{"formula": "AuScI4", "sg": "C2/m", "case": "P = 3 GPa", "xc": "GGA-PBE", "remark": "doubtful: the gap is so narrow that the bands may be crossed or inverted", "calculated Eg [eV]": 0.13}
{"formula": "MgCd2HgTe4", "sg": "Cm", "xc": "HSE06@PBE", "calculated minimum direct band gap [eV]": 1.323}
{"formula": "BaMn2Bi2", "sg": "I4/mmm", "xc": "r²SCAN", "largest local magnetic moment (spin contribution) [Bohr magnetons]": 4.107, "experiment": "ordered moment 3.83 μB (ThCr2Si2-type, single crystal, for Mn, 4 K, single-crystal neutron diffraction)"}
{"formula": "Sn2CSi5", "sg": "Cmm2", "xc": "r²SCAN", "average volume per atom [Å^3/atom]": 20.4}
{"formula": "Sc4Se3Te3", "sg": "P2/m", "xc": "PBE+D3(BJ)", "average Sc-site bond length (6 nearest neighbors) [Å]": 2.813}
{"formula": "In3AlSb3As", "sg": "Pm", "xc": "GGA-PBE", "a-axis length [Å]": 7.452, "length of lattice vector b [Å]": 4.508, "c [Å]": 7.840, "density [g/cc]": 5.118, "mean nearest-neighbor separation [Å]": 2.719, "β (conventional cell) [deg]": 90.28}
{"formula": "SnPbSi6", "sg": "R3m", "case": "-1% biaxial strain parallel to (0001)", "xc": "GGA-PBE", "a-axis length [Å]": 8.136, "c [Å]": 10.00, "density [g/cc]": 4.295, "mean nearest-neighbor separation [Å]": 2.449, "shortest Pb nearest-neighbour distance [Å]": 2.607, "maximum distance from Pb to its first-shell neighbors [Å]": 2.758}
{"formula": "body-centered tetragonal ZnO", "xc": "GGA-PBE", "average volume per atom [Å^3/atom]": 12.9, "experiment": "ZnO (P63mc): volume 11.90 Å³/atom (293 K, diffraction)"}
{"formula": "PbSrTi2O6", "sg": "Fm-3m", "xc": "MACE-MPA-0 (machine-learned potential)", "remark": "without LO-TO splitting", "highest optical phonon frequency at Γ [cm⁻¹]": 779}
{"formula": "Ta2HfNbCo6Ge2", "sg": "P3m1", "xc": "GGA-PBE", "formation energy [eV atom⁻¹]": -0.37}
{"formula": "VWSi4", "sg": "C2/m", "case": "+3% biaxial strain in the (001) plane", "xc": "GGA-PBE", "calculated Eg [eV]": 0.00}
{"formula": "SnGe3S4", "sg": "Cm", "xc": "PET-OMAD-S (machine-learned potential)", "remark": "without LO-TO splitting", "highest optical phonon frequency at Γ [cm⁻¹]": 279}
{"formula": "CoNiSi2", "sg": "P2_1", "case": "-1.2% strain applied along the [100] axis", "xc": "GGA-PBEsol", "DOS within ~0.2 eV of EF [states/eV per atom]": 0.399, "ΔE vs. the undeformed cell [meV per atom]": 1.244, "axial stress under uniaxial loading (tensile positive) [GPa]": -3.063}
{"formula": "wurtzite GaP", "sg": "P6_3mc", "case": "+1.5% uniaxial deformation along [1-100], cell otherwise fixed", "xc": "PW91", "hole conductivity effective mass (directional harmonic mean) [m0]": 0.261, "experiment": "unstrained GaP (F-43m): hole mass 0.67 m_e (300 K)"}
{"formula": "Mg5ZnS6", "sg": "C2/m", "case": "+2% uniaxial deformation along [100], cell otherwise fixed", "xc": "GGA-PBEsol", "hole conductivity effective mass (directional harmonic mean) [m0]": 0.698, "ΔE vs. the undeformed cell [meV per atom]": 3.048, "axial stress under uniaxial loading (tensile positive) [GPa]": 2.942}
{"formula": "LiCu3Al4O8", "sg": "C2", "case": "under biaxial strain of -1.5% in the (010) plane, other dimensions fixed", "xc": "rigid-ion Morse (force field)", "ΔE vs. the undeformed cell [meV per atom]": 6.085, "average in-plane normal stress (+ tensile, − compressive) [GPa]": -7.014}
{"formula": "BaSrTi2O6", "sg": "I4mm", "case": "+1% biaxial strain in the (100) plane", "xc": "PET-OMat-S (machine-learned potential)", "ΔE vs. the undeformed cell [meV per atom]": 1.812, "average in-plane normal stress (+ tensile, − compressive) [GPa]": 2.211}
{"formula": "CdHgSe2", "sg": "P3m1", "case": "-2.4% strain applied along the [1-100] axis", "xc": "optB88-vdW", "average volume per atom [Å^3/atom]": 30.4}
{"formula": "VSnS2Se2", "sg": "P3m1", "case": "-1.6% biaxial strain parallel to (0001)", "xc": "r²SCAN+D3(BJ)", "a-axis length [Å]": 3.518, "c [Å]": 12.05, "density [g/cc]": 5.037, "mean nearest-neighbor separation [Å]": 2.504, "shortest V nearest-neighbour distance [Å]": 2.385, "maximum distance from V to its first-shell neighbors [Å]": 2.555}
{"formula": "V2O5", "sg": "I4/mmm", "case": "on the lattice of Ta2O5", "xc": "LDA+U", "DOS within ~0.2 eV of EF [states/eV per atom]": 0.401}
{"formula": "Zn3SeTe2", "sg": "Cmc2_1", "case": "+4.5% biaxial strain parallel to (001)", "xc": "GGA-PBE", "maximum distance from Te to its first-shell neighbors [Å]": 2.752, "perpendicular strain ε⊥ along the (001) normal [%]": -2.199}
{"formula": "YHfRu2", "sg": "P4/mmm", "case": "using the ScHfRu2 cell parameters", "xc": "AM05", "DOS within ~0.2 eV of EF [states/eV per atom]": 0.347, "mean carrier speed at the Fermi energy [10⁵ m/s]": 7.676}
{"formula": "Hf9MnO20", "sg": "C2/m", "xc": "PBE+U", "formation energy [eV atom⁻¹]": -3.76}
{"formula": "Ca3Fe2TiO8", "sg": "P2_1", "xc": "PBE+U", "largest local magnetic moment (spin contribution) [Bohr magnetons]": 4.270}